First-principles data

Q: What does PW91 give for a two-dimensional crystal of PtPI in P3m1 (2-layer stack) (remark: doubtful)?
A: The E<sub>vac</sub> − E<sub>F</sub> is 4.13 eV.

Task: estimate the PBEsol result for a (110) slab of TaVC<sub>2</sub> in P4/mmm (8.7-Å-thick slab).
Answer: E<sub>vac</sub> − E<sub>F</sub> 3.81 eV

Q: What does PBE give for a (001) slab of BaNi<sub>2</sub>As<sub>2</sub> in C2/m (11.7-Å-thick slab)?
A: The E<sub>vac</sub> − E<sub>F</sub> is 4.16 eV.

Task: estimate the PBEsol result for a (110) slab of CoNiSi<sub>2</sub> in Pmm2 (6.5-Å-thick slab).
Answer: E<sub>vac</sub> − E<sub>F</sub> 4.91 eV

Q: What does revPBE give for a sheet of 3R-TaS2 in R3m (2 layers)?
A: The E<sub>vac</sub> − E<sub>F</sub> is 5.88 eV.
In experiments on TaS2 (P63/mmc), the work function is 5.6 eV.

Task: estimate the revPBE result for the (010) surface of TiNbAl4 in Amm2 (7.8 Å film).
Answer: E<sub>vac</sub> − E<sub>F</sub> 3.84 eV

Q: What does PBE+D3 give for a (110) slab of CuSe in F-43m (5.7-Å-thick slab)?
A: The E<sub>vac</sub> − E<sub>F</sub> is 5.60 eV.

Task: estimate the revPBE result for the (100) surface of CrNi3 in I4/mmm (5.2 Å film) (remark: not the ground state).
Answer: E<sub>vac</sub> − E<sub>F</sub> 4.18 eV

Q: What does PBE give for a (11-20) slab of Pt<sub>3</sub>NiAl<sub>6</sub> in P3m1 (8.3-Å-thick slab)?
A: The E<sub>vac</sub> − E<sub>F</sub> is 4.68 eV.

Task: estimate the PBE result for the tetragonal CoFeCaAs2(100) surface in I-4m2, No. 119 (t_film = 7.8 Å) (remark: doubtful).
Answer: E<sub>vac</sub> − E<sub>F</sub> 4.17 eV

Task: estimate the PBEsol result for the (001) surface of B33 HfNi in Cmcm (6.0 Å film).
Answer: E<sub>vac</sub> − E<sub>F</sub> 3.99 eV

Task: estimate the PBEsol result for a (010) slab of Pt<sub>2</sub>Si in Pnma (7.3-Å-thick slab).
Answer: E<sub>vac</sub> − E<sub>F</sub> 4.95 eV
In experiments on Pt2Si (I4/mmm), the work function is 5.6 eV (approximate mid-value of reported values).

Q: What does PBE give for a (010) slab of MnP-type PdSi (6.9-Å-thick slab)?
A: The E<sub>vac</sub> − E<sub>F</sub> is 4.60 eV.

Task: estimate the r2SCAN result for a (100) slab of VWN<sub>2</sub> in Imm2 (4.2-Å-thick slab).
Answer: E<sub>vac</sub> − E<sub>F</sub> 4.12 eV

Task: estimate the PBE result for a (101) slab of BaCu<sub>2</sub>As<sub>2</sub> in I4/mmm (7.9-Å-thick slab).
Answer: E<sub>vac</sub> − E<sub>F</sub> 4.29 eV

Q: What does r2SCAN give for a (001) slab of Ta<sub>3</sub>GeSi<sub>5</sub> in C2 (13.3-Å-thick slab)?
A: The E<sub>vac</sub> − E<sub>F</sub> is 4.27 eV.

Task: estimate the LDA result for a (001) slab of Mn in P4<sub>1</sub>32 (5.9-Å-thick slab) (remark: doubtful).
Answer: E<sub>vac</sub> − E<sub>F</sub> 4.70 eV
When Mn (I-43m) is measured, the work function is 3.95 eV.

Task: estimate the r2SCAN result for a (010) slab of Mo<sub>3</sub>Al in Immm (4.4-Å-thick slab).
Answer: E<sub>vac</sub> − E<sub>F</sub> 4.77 eV

Task: estimate the r²SCAN+D3(BJ) result for the neutral V<sub>Ga</sub> defect in a sheet of GaTe (calculated in a cell of 36 atoms) (remark: doubtful).
Answer: E<sub>vac</sub> − E<sub>F</sub> 5.36 eV

Q: What does PBEsol give for the (001) surface of Ni2Si in Pnma (3.5 Å film)?
A: The E<sub>vac</sub> − E<sub>F</sub> is 4.38 eV.
Experiment gives Ni2Si (Pnma) a work function of 4.94 eV.

Q: What does PBE give for the (10-10) surface of TiMoN2 in P-3m1 (9.8 Å film)?
A: The E<sub>vac</sub> − E<sub>F</sub> is 4.19 eV.

Q: What does LDA give for the (0001) surface of hexagonal WSi2 in P6222 (8.9 Å film)?
A: The E<sub>vac</sub> − E<sub>F</sub> is 4.42 eV.
Measurements on WSi2 (I4/mmm) find a work function of 4.7 eV (approximate mid-value of reported values).

Q: What does PBEsol give for a (100) slab of Pd<sub>2</sub>GaSb (film thickness ~7 Å, plane indexed on the ordered lattice, Pb replacing the outermost Sb atoms)?
A: The E<sub>vac</sub> − E<sub>F</sub> is 4.27 eV.

Task: estimate the r2SCAN result for a (001) slab of lautite (CuAsS) (8.0-Å-thick slab).
Answer: E<sub>vac</sub> − E<sub>F</sub> 5.02 eV